Computed values

At the r2SCAN-L level, ScV2B6 (P6/mmm) shows an average volume per atom of 8.4 Å3/atom. At the PBEsol level, In2AlGaSe6 (P1) (remark: doubtful) shows a hole conductivity effective mass (directional harmonic mean) of 1.109 m0. At the r2SCAN level, chlorargyrite (AgCl) (-0.8% uniaxial strain along [111]) shows an a of 5.544 Å, a volumetric mass density of 5.588 g/cm3, a mean nearest-neighbor separation of 2.772 Å, a shortest center-to-vertex distance in the Cl coordination polyhedron of 2.772 Å, a distance from chlorine to the furthest atom in its first coordination sphere of 2.772 Å and a ⟨ε⊥⟩ of 0.357 %. Experiment gives unstrained AgCl (cerargyrite, Fm-3m) a density of 5.55 g/cm³ (298 K). Experiment gives unstrained AgCl (chlorargyrite, rock salt, Fm-3m) a = 5.549 Å (299 K, X-ray diffraction). According to PBEsol, AlB2-type HfB2 (P6/mmm) has an average volume per atom of 9.7 Å3/atom. When it is measured, the volume is 9.90 Å³/atom (diffraction). According to PBEsol, SrMgPd2 (R-3m) has a compression modulus of 47 GPa. At the PET-MAD-S 1.6 (machine-learned potential) level, Rb2CaCl4 (I4/mmm) shows a min. optical phonon freq. at Γ (imag. as negative) of 24.06 1/cm. According to Stillinger-Weber (force field), Cd4Zn2SeS3Te2 (C2) has an average volume per atom of 26.2 Å3/atom. At the SCAN level, Zn2LaInSi (I4mm) (remark: doubtful: it includes the strain energy of another functional's geometry) shows a formation enthalpy of -0.44 eV/atom. According to B1WC, CdIn2SnO6 (R-3) has a calculated lowest direct bandgap of 2.245 eV. According to SevenNet-0 (machine-learned potential), Sc3Au2Rh (P4/mmm) has a min. optical phonon freq. at Γ (imag. as negative) of 37.24 1/cm. At the PET-OMat-S+D3(BJ) (machine-learned potential) level, MgAl2Se4 (R-3m) shows a formation enthalpy of -0.94 eV/atom. According to HSE06+D3, ClF (P21/c) (at 3 GPa) has a min. optical phonon freq. at Γ (imag. as negative) of 69.23 1/cm.